DFT results

[DFT-r2SCAN] 1:2 ordered perovskite barium magnesium niobium oxide, lattice parameters and atomic positions from r2SCAN+rVV10 (remark: of the electrons alone, at long wavelengths): n = 2.12, birefringence = 0.0323
[DFT-PBEsol] KClO4 (perchlorate of potash) (space group Pnma, no. 62) (remark: of the electrons alone, at long wavelengths): n = 1.50, birefringence = 0.00411; vs expt.: refractive index 1.47 (at 589 nm)
[B3LYP] CsCl-type thallium monobromide (remark: of the electrons alone, at long wavelengths): n = 2.16, birefringence = 0.000; vs expt.: refractive index 2.418 (at 589 nm)
[HSE06+D3] chalcopyrite zinc silicon diarsenide (remark: of the electrons alone, at long wavelengths): n = 3.18, birefringence = 0.0191; vs expt.: refractive index 3.19 (chalcopyrite, at 10600 nm)
[B3LYP] LiNb3O8 (lithium triniobate) (space group P2_1/c, no. 14) (remark: of the electrons alone, at long wavelengths): n = 2.18, birefringence = 0.107
[DFT-PBEsol] YVO4 (space group I41/amd), on the r2SCAN structure (remark: on the structure from r²SCAN, of the electrons alone, at long wavelengths): n = 2.07, birefringence = 0.208; vs expt.: refractive index 1.98 (zircon type, at 589 nm, synthetic), size of the birefringence 0.2225 (single crystal, at 633 nm, 298 K)
[r²SCAN+D3] Na2W2O7 (disodium ditungstate) (space group Cmce, no. 64) (remark: of the electrons alone, at long wavelengths): n = 1.77, birefringence = 0.199
[r²SCAN0] beryllonite (sodium beryllium phosphate) (space group P2_1/c, no. 14) (remark: of the electrons alone, at long wavelengths): n = 1.53, birefringence = 0.00930; vs expt.: refractive index 1.55 (beryllonite, at 589 nm, mean index, approximate), size of the birefringence 0.009 (beryllonite, single crystal, at 589 nm)
[DFT-HSE06] cubic SrTiO3 (space group Pm-3m) (remark: of the electrons alone, at long wavelengths): n = 2.25, birefringence = 0.000; vs expt.: refractive index 2.409 (cubic, at 589 nm, synthetic); SrTiO3 (phase not stated): size of the birefringence 0.001 (single crystal, 99% 18O-substituted, ferroelectric, approximate low-temperature maximum, zero field, rotating analyzer)
[r²SCAN+U with independent particles and HSE06's gap, at long wavelengths] perovskite potassium trifluorocobaltate(II) (space group Pm-3m, no. 221), at the r2SCAN+U geometry: n = 1.50, birefringence = 0.00213; vs expt.: refractive index 1.468 (powder, at 589 nm, grain immersion)
[r²SCAN+D3] Ag2Mo2O7 (space group P-1) (remark: of the electrons alone, at long wavelengths): n = 2.37, birefringence = 0.254
[PBE+D3] Y3Fe5O12 garnet (remark: of the electrons alone, at long wavelengths): n = 3.11, birefringence = 0.000; vs expt.: refractive index 2.22 (single crystal, at 1153 nm)
[r²SCAN0] Ca2MgSi2O7 (space group P-421m) (remark: of the electrons alone, at long wavelengths): n = 1.61, birefringence = 0.00681; vs expt.: refractive index 1.633 (akermanite, at 589 nm), size of the birefringence 0.006 (åkermanite)
[r²SCANh] beta-plumbous fluoride (remark: of the electrons alone, at long wavelengths): n = 1.75, birefringence = 0.000; vs expt.: refractive index 1.7599 (β, at 643.847 nm, 291.65 K)
[PBEsol+U] CdCl2-type nickelous iodide (remark: of the electrons alone, at long wavelengths, on the crystal relaxed again in that): n = 2.40, birefringence = 0.341
[PBE+D3] diopside (calcium magnesium disilicate) (remark: of the electrons alone, at long wavelengths): n = 1.74, birefringence = 0.0417; vs expt.: refractive index 1.695 (powder, white light), size of the birefringence 0.029 (diopside, single crystal, natural gem material)